DFT results

At the DFT-r2SCAN level, RbCl in P6_3/mmc shows a volume of 36.0 Å^3/atom. In the lab, RbCl (Fm-3m) shows a volume of 35.60 Å³/atom (diffraction).
At the DFT-r2SCAN level, Cs2Al2CH2Te3 in P2/c shows a volume of 30.2 Å^3/atom.
According to DFT-r2SCAN, BiAlTeO6 in P-31c has a volume of 12.4 Å^3/atom.
According to DFT-HSE06, Ga3AlP4 in P-43m has a calculated energy gap of 2.29 eV.
At the DFT-HSE06 level, RbInTe2 in I4/mcm shows a calculated min. direct gap of 2.17 eV.
At the r²SCAN+rVV10 level, PbSn2Te3 in Cmc2_1 shows a volume of 32.8 Å^3/atom.
At the DFT-r2SCAN level, Sr2PbTi4SnO12 in Imm2 shows a formation enthalpy of -2.98 eV atom⁻¹.
At the DFT-r2SCAN level, NbW3 in Pm-3n shows a theoretical density of 16.02 g/cc, an energy relative to the most stable decomposition products of 250 meV per atom, a cohesive energy E_c of 7.40 eV atom⁻¹ and a DOS at E_F of 0.73 per eV per atom.
According to DFT-PBEsol, NbAl2 in I4/mmm has a formation enthalpy of -0.12 eV atom⁻¹.
At the DFT-r2SCAN level, the Hg3Be4Te7 (30-1) surface in C2 shows a γ_surf of 0.28 J/m^2.
According to DFT-r2SCAN, Hf2ReAl in Fm-3m has a volume of 18.0 Å^3/atom.
According to DFT-r2SCAN, Ni3PdZn4 in I4/mmm has a B_0 of 168 GPa.
According to r²SCAN+U, Tl2RuO4 in Pnma has a B_0 of 24 GPa.
At the r²SCAN+rVV10 level, TlLaHg6Ti8O24 in Pm-3 shows a formation enthalpy of -2.41 eV atom⁻¹.
At the DFT-HSE06 level, NaInSeS in R3m shows a calculated min. direct gap of 2.33 eV.
At the optB86b-vdW level, Rb4O in P2/c shows a net magnetization of 0.00 μ_B/atom.
At the DFT-r2SCAN level, Ni2Be3Si in R3m shows an electron-phonon resistivity at 300 K of 25.1 μΩ cm.
According to DFT-r2SCAN, KBaBiHgO6 in I-4m2 has a formation enthalpy of -1.20 eV atom⁻¹.
At the DFT-r2SCAN level, K2SeS4 in Pnma shows a theoretical density of 2.27 g/cc, an energy relative to the most stable decomposition products of 36 meV per atom and a cohesive energy E_c of 2.96 eV atom⁻¹.
According to DFT-r2SCAN, the SrSmNiO4 (001) surface in I4mm has a γ_surf of 0.98 J/m^2.
At the DFT-PBEsol level, MgTi2N3 in Immm shows a theoretical density of 4.76 g/cc, an energy relative to the most stable decomposition products of 5 meV per atom and a DOS at E_F of 0.26 per eV per atom.
According to DFT-r2SCAN, InAl3Bi4 in I-42m has a theoretical density of 6.36 g/cc, an energy relative to the most stable decomposition products of 4 meV per atom, a cohesive energy E_c of 2.81 eV atom⁻¹ and a DOS at E_F of 0.00 per eV per atom.
At the DFT-r2SCAN level, BaSrSiO3(CN2) in R3c shows a volume of 17.3 Å^3/atom.
According to DFT-HSE06, HfNb3O6 in R-3 has a calculated energy gap of 2.00 eV.
At the r²SCAN+U level, Na6Mg3CrSi2O12 in P1 shows a volume of 12.9 Å^3/atom.
According to r²SCAN, from the optical spectrum, Ti4N5 in I4/m has a conduction-electron plasma energy of 3.58 eV.
At the DFT-HSE06 level, Ra2Pb in Fm-3m shows a volume of 55.7 Å^3/atom.
At the HSE06, on the structure from r²SCAN level, Ba3NbO6 in P1 shows an electronic dielectric constant of 4.17.
According to DFT-r2SCAN, PtPo7O16 in C2 has a volume of 14.0 Å^3/atom.
According to DFT-HSE06, Ca2(O2)F2 in P-3m1 has a calculated energy gap of 5.56 eV.
At the DFT-r2SCAN level, LiSrCuSiS4 in Pc shows a r2SCAN electronic dielectric constant of 4.97.
According to DFT-r2SCAN, BaAg2GeS4 in I222 has a calculated energy gap of 1.08 eV. In experiments on BaAg2GeS4 (tetragonal, I-42m), the band gap is 2.12 eV.